Computed values

Cd<sub>8</sub>S<sub>6</sub>TeSe [Pm], on the lattice of Hg8S6TeSe | DFT (r2SCAN) | photon energy at which the absorption coefficient reaches 10 μm⁻¹: 2.964 eV | reflectivity at 589 nm: 19.57 % | 589 nm refractive index: 2.548 | extinction coefficient κ (λ = 589 nm): 0.289 | 193 nm refractive index: 2.197 | extinction coefficient κ (λ = 193 nm): 1.480
plattnerite (lead dioxide), +4.5% shear strain between [001] and [110] | DFT (r2SCAN) | mean nearest-neighbor separation: 2.160 angstrom | shortest bond length from O to its first coordination sphere: 2.151 angstrom | largest O–ligand distance in the first coordination shell: 2.216 angstrom
Ba3Sb2P [P-62m] | DFT (r2SCAN) | hole eff. mass (directional harmonic avg.): 0.639 m_0
SnClI [Pnma] | rev-vdW-DF2 | calculated energy gap: 2.32 eV
titanium nitride bromide (TiNBr) [R-3m], +1.5% biaxial strain in the (0001) plane | HSE12 | calculated E<sub>g</sub>^dir: 2.737 eV
BaCaTe<sub>2</sub> [P4/mmm] | vdW-DF-C09 | volume per atom: 37.3 Å3/atom
HgBe<sub>4</sub>Se<sub>2</sub>Te<sub>3</sub> [R3m] | hybrid DFT (HSE06) | calculated energy gap: 0.93 eV
GaAl<sub>4</sub>N<sub>2</sub>As<sub>3</sub> [I-4m2] | MACE-MPA-0 (machine-learned potential) (remark: doubtful: it relaxed to a cell whose proportions differ from the given one's by over 8%) | polycrystalline shear modulus in the Voigt-Reuss-Hill approximation: 35.34 GPa | VRH Young's modulus: 94.31 GPa | elastic stiffness coefficient c<sub>11</sub>: 126.0 GPa | elastic stiffness coefficient c<sub>12</sub>: 68.19 GPa | elastic stiffness coefficient c<sub>13</sub>: 82.71 GPa | elastic stiffness coefficient c<sub>33</sub>: 141.5 GPa
Mg2Hg2ZnTe5 [I-4m2] | MACE-MPA-0 (machine-learned potential) | bulk elastic modulus: 36 GPa
Ti5B6 [Cmmm] | MACE-MPA-0 (machine-learned potential) | polycrystalline shear modulus in the Voigt-Reuss-Hill approximation: 196.2 GPa | VRH Young's modulus: 456.4 GPa | polycrystalline Poisson's ratio ν (Hill average): 0.163 | aggregate compressional wave velocity V<sub>P</sub>: 10.27 km/s | speed of sound (shear waves, polycrystal): 6.517 km/s | Debye temperature Θ<sub>D</sub> from the average sound velocity: 992.3 K
VCoSi [F-43m] | SevenNet-l3i5 (machine-learned potential) | polycrystalline shear modulus in the Voigt-Reuss-Hill approximation: 41.05 GPa | VRH Young's modulus: 116.0 GPa | elastic stiffness coefficient c<sub>11</sub>: 270.5 GPa | elastic stiffness coefficient c<sub>12</sub>: 197.6 GPa | elastic stiffness coefficient c<sub>44</sub>: 44.42 GPa | polycrystalline Poisson's ratio ν (Hill average): 0.413
TiFeO3 [R3c] | PET-OMat-S (machine-learned potential) | volume per atom: 10.9 Å3/atom; vs measured: TiFeO3 (R-3): volume = 10.53 Å³/atom (diffraction)
ZnHfO<sub>3</sub> [R-3] | mTASK (remark: doubtful) | hole eff. mass (directional harmonic avg.): 1.593 m_0
Pd<sub>7</sub>Sn<sub>3</sub> [C2/m], +2% biaxial strain in the (001) plane | PET-OMat-S (machine-learned potential) | ΔE vs. the undeformed cell: 6.289 meV per atom | average in-plane stress (σ<sub>xx</sub> + σ<sub>yy</sub>)/2 (tensile > 0): 2.952 GPa
BaTiO3 [Amm2] | AK13 | one-third of the trace of the high-frequency dielectric tensor: 5.280 | orientationally averaged refractive index in the long-wavelength limit: 2.298; vs measured: refractive index = 2.395 (orthorhombic, at 589 nm, least principal value); BaTiO3 (P4mm): electronic permittivity = 5.8 (square of refractive index)
BaGa2B2O7 [Cmcm] | hybrid DFT (HSE06) | calculated energy gap: 6.01 eV